| compound | space group | system | theory | remark | result | experiment |
|---|---|---|---|---|---|---|
| ordered Sc₀.₂₅In₀.₅Ga₀.₂₅N | R-3m | - | PBEsol | - | computed band gap 1.17 eV | - |
| FeNiB | Amm2 | Pt_{Ni} center (site 2 of 3), 1 out of 8 | PET-OMat-S (machine-learned potential) | - | ΔE_sub 0.51 eV | - |
| Hf2WTiC4 | C2/m | (010) surface, 6.4 Å film | PBE | - | specific surface energy 3.10 J/m² | - |
| ordered Mg₀.₆Zn₀.₄O | R-3m | neutral Zn_{Mg} center (site 1 of 2), supercell size: 40 atoms | HSE06+D4 | - | computed largest spacing between adjacent energy levels near the Fermi level 4.053 eV; computed highest occupied to lowest unoccupied eigenvalue gap 4.053 eV | - |
| ZrTiInC | P-6m2 | neutral Nᵢ center, 32-atom supercell, elemental reference states | PBEsol | - | formation energy -0.23 eV | - |
| B1 SrS (110) | - | 4.2 Å slab | PBEsol | - | E_vac − E_VBM 4.63 eV | - |
| marcasite FeTe2 | Pnnm | (010) surface, 9.4 Å film | RPBE | doubtful | computed band gap 0.00 eV | bulk FeTe2 (Pnnm): band gap 0.92 eV (thermal gap) |
| PtTe | R-3m | In_{Pt} center, 1 out of 14 | PBEsol | - | lattice parameter a 3.991 angstrom; unit cell dimension c 19.83 angstrom; average bond length at the dopant site (6 nearest neighbors) 2.828 angstrom; relative variation of the volume per atom 1.352 % | - |
| ordered Co₂Hf₀.₅Zr₀.₅Si₂ | Cmmm | - | LDA | - | density of states within about 0.4 eV of the Fermi energy 0.564 states/eV per atom | - |
| Cs₃Rb₂Ca₂As₃ | Imm2 | - | AM05 | doubtful: the gap is so narrow that the bands may be inverted | hole conductivity effective mass (directional harmonic mean) 0.614 mₑ | - |
| Ta₄NbVN₆ | P-6 | - | PBEsol | - | density of states within about 0.4 eV of the Fermi energy 0.202 states/eV per atom; Ta₂VN₃–Ta₂NbN₃ mixing energy (P-6 endmembers as reference) 1.034 meV per atom | - |
| CdZnS2 | R3m | (11-20) surface, 7.9 Å film | HSE06 | - | E_vac − E_VBM 6.70 eV | - |
| MoN | P3m1 | neutral O interstitial, 36-atom cell | LDA | - | density of states within about 0.4 eV of the Fermi energy 0.513 states/eV per atom | - |
| GaTeCl | Pnnm | - | PET-MAD-S 1.6+D3(BJ) (machine-learned potential) | - | mean atomic volume 29.0 A^3/atom | volume 28.80 Å³/atom (diffraction) |
| ordered Mg₀.₅Zn₀.₅Br₂ | C2/m | 2D form, 3-layer slab | LDA | - | computed band gap 3.17 eV | - |
| alpha-MoO3 | Pnma | - | PBEsol | - | hole conductivity effective mass (directional harmonic mean) 1.627 mₑ | - |
| Ge₃SSeTe (11-20) | P3m1 | 6.0 Å slab | r2SCAN | - | CBM depth below vacuum 4.16 eV | - |
| NaBiAsBr | R3m | 2D form, 2-layer slab | r2SCAN | doubtful | vacuum work function 3.30 eV | - |
| rock-salt CaSe (001) | - | 14.9 Å slab | BLYP | - | CBM depth below vacuum 2.31 eV | CaSe (Fm-3m): electron affinity 2.32 eV (temperature dependence of conductivity and thermionic emission) |
| Ge₂BiSbTe₅ | Cm | - | PBEsol | without LO-TO splitting | top zone-centre optical mode 159 1/cm | - |
| monoclinic AlNbO₄ (100) | - | 5.8 Å slab | r2SCAN | - | CBM depth below vacuum 3.78 eV | - |
| 6H-CdI2 | P-3m1 | sheet, 4 layers | revPBE+D3(BJ) | - | CBM depth below vacuum 3.69 eV | - |
| In₃P₂As (11-20) | P3m1 | 6.4 Å slab | r2SCAN+D3(BJ) | doubtful: it includes the strain energy of another functional's geometry | specific surface energy 0.83 J/m² | - |
| ordered Zr₀.₅Ti₀.₅GeSi (100) | C2 | 10.9 Å slab | PBEsol | - | computed band gap 0.00 eV | - |